crystal & method & V/N [Å^3/atom] & lab value \\
\hline
B1 zirconium nitride & DFT (PBEsol) & 11.9 & volume 11.99 Å³/atom (diffraction) \\